## hexagonal SrCsCO₃F [P6̄m2], +1.5% biaxial strain parallel to (112̄0)
r²SCAN+D3(BJ)-ATM results
remark: without LO-TO splitting
highest optical phonon frequency at Γ: 1451 cm⁻¹

## orthorhombic SrO₂ (strontium peroxide) [Cmcm]
DFT-PBEsol results
remark: without LO-TO splitting
highest optical phonon frequency at Γ: 898 cm⁻¹
experiment: SrO2 (I4/mmm): highest zone-centre phonon 865 cm⁻¹ (powder, Raman)

## Ti2Ge5C7 [R3m], +2.4% biaxial strain in the (0001) plane, other dimensions held
DFT-PBEsol results
remark: without LO-TO splitting
highest optical phonon frequency at Γ: 734 cm⁻¹

## trigonal MgGeSe₂ [P3̄m1]
optB88-vdW results
remark: without LO-TO splitting
highest optical phonon frequency at Γ: 281 cm⁻¹

## rhombohedral AuYSTe [R3̄m]
DFT-PBEsol results
remark: without LO-TO splitting
highest optical phonon frequency at Γ: 286 cm⁻¹

## hexagonal YHfPt₄Si₂ (yttrium hafnium platinum silicide) [P6̄m2]
PET-OMat-S (machine-learned potential) results
remark: without LO-TO splitting
highest optical phonon frequency at Γ: 288 cm⁻¹

## YZn2Ge [P4/mmm], +1.6% biaxial strain in the (001) plane
DFT (r2SCAN) results
remark: without LO-TO splitting
highest optical phonon frequency at Γ: 209 cm⁻¹

## tetragonal Pb₂ClF₅ [I4mm]
DFT (r2SCAN) results
remark: without LO-TO splitting
highest optical phonon frequency at Γ: 488 cm⁻¹

## cubic YScAl₄ intermetallic [F4̄3m]
PET-OMat-S (machine-learned potential) results
remark: without LO-TO splitting
highest optical phonon frequency at Γ: 418 cm⁻¹

## C40 chromium disilicide [P6₂22], -2% biaxial strain parallel to (0001)
PET-MAD-S 1.6 (machine-learned potential) results
remark: without LO-TO splitting
highest optical phonon frequency at Γ: 480 cm⁻¹
experiment: CrSi2 (P6222): highest zone-centre phonon 456 cm⁻¹ (the highest Raman-active mode, at 295 K, by Raman spectroscopy, on a single crystal)

## InGa3N3As [Cm]
DFT-PBEsol results
remark: without LO-TO splitting
highest optical phonon frequency at Γ: 547 cm⁻¹

## rhombohedral In₂O₃ (indium(III) oxide) [R3m]
DFT-PBEsol results
remark: without LO-TO splitting
highest optical phonon frequency at Γ: 592 cm⁻¹
experiment: In2O3 (cubic bixbyite, Ia-3): highest zone-centre phonon 636.2 cm⁻¹ (single crystal, 10 K, Raman spectroscopy)

## trigonal SrAl₂Si₂O₈ (strontium aluminosilicate) [P3̄]
hybrid DFT (HSE06) results
remark: without LO-TO splitting
highest optical phonon frequency at Γ: 1186 cm⁻¹

## rhombohedral ZnGeN₂ (zinc germanium nitride) [R3̄m]
PET-OMAD-S+D3(BJ) (machine-learned potential) results
remark: without LO-TO splitting
highest optical phonon frequency at Γ: 636 cm⁻¹
experiment: ZnGeN2 (Pna21): highest zone-centre phonon 785.9 cm⁻¹ (single crystal, polarized micro-Raman)

## orthorhombic Y₂Ir₂In intermetallic [Immm], +1.5% biaxial strain parallel to (100)
DFT (r2SCAN) results
remark: without LO-TO splitting
highest optical phonon frequency at Γ: 185 cm⁻¹

## RuB [P-6m2], +1.2% biaxial strain in the (11-20) plane
DFT-PBEsol results
remark: without LO-TO splitting
highest optical phonon frequency at Γ: 537 cm⁻¹

## tetragonal Ir₂Al₃ intermetallic [I4/mmm]
DFT-PBEsol results
remark: without LO-TO splitting
highest optical phonon frequency at Γ: 413 cm⁻¹

## hexagonal AuAg intermetallic [P6̄m2]
DFT (r2SCAN) results
remark: without LO-TO splitting
highest optical phonon frequency at Γ: 156 cm⁻¹

## hexagonal diamond silicon [P6₃/mmc]
spline MEAM (force field) results
remark: without LO-TO splitting
highest optical phonon frequency at Γ: 509 cm⁻¹
experiment: highest zone-centre phonon 516 cm⁻¹ (4-layer polytype, powder, Raman at room temperature)

## cubic CsRbV₂N₄ (cesium rubidium vanadium nitride) [F4̄3m]
PET-MAD-S 1.6 (machine-learned potential) results
remark: without LO-TO splitting
highest optical phonon frequency at Γ: 1007 cm⁻¹

## trigonal Ga₃InPSb₃ [P3m1], uniaxially strained by +1% along [0001]
PET-OMat-S (machine-learned potential) results
remark: without LO-TO splitting
highest optical phonon frequency at Γ: 312 cm⁻¹

## rhombohedral MgCN₂ (magnesium cyanamide) [R3̄m], external pressure of 16 GPa
DFT-PBEsol results
remark: without LO-TO splitting
highest optical phonon frequency at Γ: 2257 cm⁻¹

## hexagonal ZrAu₂Al intermetallic [P6₃/mmc]
DFT-PBEsol results
remark: without LO-TO splitting
highest optical phonon frequency at Γ: 288 cm⁻¹

## trigonal CaAl₂Ge₂ (calcium aluminum germanide) [P3̄m1], fixed YAl₂Ge₂ cell
SevenNet-0 (machine-learned potential) results
remark: without LO-TO splitting
highest optical phonon frequency at Γ: 261 cm⁻¹